DFT results

According to PBE0, CaThF6 (space group Fm-3m) has a computed band gap of 9.66 eV.
Measurements on CaTe (Fm-3m) find an optical gap of 4.1 eV. At the HSE06 hybrid DFT level, rock-salt CaTe shows a computed band gap of 2.33 eV.
At the GGA-PBE level, rhodium antimonide (Rh2Sb3) (space group P63/mmc) shows a computed band gap of 0.00 eV.
At the HSE06 hybrid DFT level, BiScSe3 (space group Pnma) shows a computed band gap of 1.69 eV.
According to HSE06 hybrid DFT, ZrSe2S (space group P21/m) has a computed band gap of 1.36 eV.
According to GW (G₀W₀@r²SCAN), BaYO(BO3) (space group P-6) (start: r²SCAN) has a computed band gap of 6.11 eV.
According to r²SCAN+rVV10, LaTh2H6 (space group I4/mmm) has a computed band gap of 0.00 eV.
At the r²SCAN+rVV10 level, K2CuAuCl6 (space group P-1) shows a computed band gap of 0.17 eV.
According to HSE06 hybrid DFT, CsAsF6 (space group R-3m) has a computed band gap of 8.24 eV.
At the r2SCAN meta-GGA level, V6PdHg (space group Pm-3) shows a computed band gap of 0.00 eV.
According to HSE06 hybrid DFT, PbNi3O6 (space group C2/m) has a computed band gap of 1.49 eV.
At the r2SCAN meta-GGA level, rubidium lithium molybdenum oxide (RbLiMoO4) (space group R3c) shows a computed band gap of 4.96 eV.
According to r2SCAN meta-GGA, cesium silver oxide (CsAgO) (space group P-6m2) has a computed band gap of 1.23 eV.
According to r2SCAN meta-GGA, the Mn-Ru compound Mn3Ru (space group I4/mmm) has a computed band gap of 0.00 eV.
According to r²SCAN+U+rVV10, manganese tin bromide (MnSnBr4) (space group P21212) has a computed band gap of 2.84 eV.
At the HSE06 hybrid DFT level, K2Be5H12 (space group C2) shows a computed band gap of 3.95 eV.
According to r2SCAN meta-GGA, cesium rhenium iodide (Cs2ReI6) (space group Fm-3m) has a computed band gap of 1.51 eV.
Measurements on Li3Bi (Fm-3m) find a band gap of 0.7 eV (thermal gap). At the HSE06 hybrid DFT level, the Li-Bi compound Li3Bi (space group P63/m) shows a computed band gap of 0.48 eV.
According to r²SCAN+rVV10, NaPd4P2 (space group R-3m) has a computed band gap of 0.00 eV.
At the HSE06 hybrid DFT level, X1-Ho2SiO5 (remark: 4f levels left out) shows a computed band gap of 6.50 eV.
According to r2SCAN meta-GGA, calcium copper rhodium oxide (CaCu3Rh4O12) (space group Im-3) has a computed band gap of 0.00 eV.
According to HSE06 hybrid DFT, Li6CuAsS2 (space group P63/mmc) has a computed band gap of 0.97 eV.
According to r²SCAN+rVV10, W4Si8N16Se3 (space group P1) has a computed band gap of 1.38 eV.
At the HSE06 hybrid DFT level, Li47N11Te7 (space group Cm) shows a computed band gap of 3.13 eV.
According to r²SCAN+U, cesium vanadium fluoride (CsVF4) (space group P4/mmm) has a computed band gap of 1.85 eV.
According to r²SCAN+rVV10, barium nickel silicide (BaNiSi) (space group P4/nmm) has a computed band gap of 0.00 eV.
At the HSE06 hybrid DFT level, TlCdCl3 (space group Pnma) shows a computed band gap of 4.01 eV.
At the GW (G₀W₀@r²SCAN) level, Ba3TiO5 (space group I4/mcm) shows a computed band gap of 4.79 eV.
According to r2SCAN meta-GGA, double perovskite Sr2GdNbO6 has a computed band gap of 3.57 eV.
At the r2SCAN meta-GGA level, LiEu2CuN2 (space group P42/mnm) shows a computed band gap of 0.00 eV.
At the DD-RSH-CAM with spin-orbit coupling level, BiCdS2Cl (space group Pnma) shows a computed band gap of 2.60 eV.
According to HSE06 hybrid DFT, thallium silver selenide (Tl3AgSe2) (space group P21/m) has a computed band gap of 0.72 eV.